DFT results

G0W0 from r²SCAN gives Sc3Ga5O12 (P2_1, monoclinic) a computed Eg,dir − Eg (G0W0, no excitonic effects) of 0.00 eV.
optB86b-vdW predicts that SbAsTe3 (P-3m1, trigonal) has a theoretical density of 6.25 g/cm^3 and an energy above the lowest-energy combination of other phases of 19 meV per atom.
DFT (PBE) gives KHg2Ga2 (I4/mmm) a theoretical density of 7.04 g/cm^3, an energy above the lowest-energy combination of other phases of 89 meV per atom, an E_coh per atom of 1.40 eV per atom and an electronic density of states at the Fermi level N(EF) of 0.51 per eV per atom.
r2SCAN meta-GGA predicts that Y2Be3Si6O18 (P6/mcc) has a static k value of 6.
r²SCAN with independent particles and HSE06's gap, at 589 nm gives Ag3VO4 (R3c) (gap: HSE06, wavelength: 589, thickness: 500) a refractive index n at 589 nm (below the direct band gap) of 2.47 and a birefringence Δn at 589 nm for a photon energy below the direct gap of 0.027.
r²SCAN+rVV10 predicts that H3B3O3 (R3, rhombohedral) has a computed bandgap energy of 6.2 eV.
PET-MAD, harmonic (on a structure that the potential relaxed and DFT didn't) predicts that LiSr(CO3)F (P-6) has a frequency of the softest zone-centre optic mode with a machine-learning interatomic potential (negative when imaginary) of 121 cm⁻¹, a MLIP highest zone-center phonon frequency without the non-analytical correction of 1437 cm⁻¹, a phonon ω_min over cell-doubling q (ML potential, < 0 if imaginary) of -51 cm⁻¹, a largest imaginary phonon frequency from a machine-learning potential (given as negative, 0 if none) of -51 cm⁻¹ and a highest phonon frequency from a machine-learned interatomic potential of 1542 cm⁻¹.
Experiment gives ScTe (P63/mmc) a volume of 24.71 Å³/atom (293 K, diffraction). r2SCAN meta-GGA predicts that ScTe (P6_3/mmc, hexagonal) has a volume of 25 Å³ per atom.
r2SCAN meta-GGA predicts that La2NF (R-3m, rhombohedral) has a computed bandgap energy of 0.0 eV.
r2SCAN meta-GGA predicts that Na2Nb2TeS3 (R3m) has a ΔEf of -1.2 eV per atom.
r²SCAN+rVV10 predicts that YGe2Br6F (P-6m2, hexagonal) has a ΔEf of -1.3 eV per atom.
r²SCAN+rVV10 gives Th2O2Te (I4/mmm) a computed bandgap energy of 0.0 eV.
r2SCAN meta-GGA predicts that SnS (Pnma) has a computed Kane energy at the minimum direct band gap of 2.94 eV.
PBEsol, Reuss's bound at 300 K predicts that Ga5Si11As4 (P-4m2, tetragonal) has a PBEsol Reuss bulk modulus KR at 300 K of 78.8 GPa.
r2SCAN meta-GGA gives Rh2B (Pnma, orthorhombic) a solar-weighted absorptance of a planar surface of 36 %, a localized surface plasmon resonance quality factor −ε1/ε2 at 250 nm of 0.00, a reflectivity at 250 nm of 38 %, a light transmittance τv of a layer of thickness 10 nm under daylight illumination of 18 %, a reflectance contrast between polarisations at 250 nm of 8 points and a second-highest principal plasma energy divided by the highest of 0.96.
Boltzmann equation in PET-MAD, on a structure that the potential relaxed and DFT didn't predicts that OsSbP (Pmn2_1, orthorhombic) (temperature: 300) has a MLIP-BTE fraction of phonon thermal conductivity arising from intermode tunneling at 300 K of 0.0 %, a 4ph share of the total scattering rate of heat-carrying phonons at 300 K (phonon BTE with an ML potential) of 6 % and a phonon MFP at 50% of cumulative κL at 300 K from the Boltzmann transport equation with an MLIP of 105.2 nm.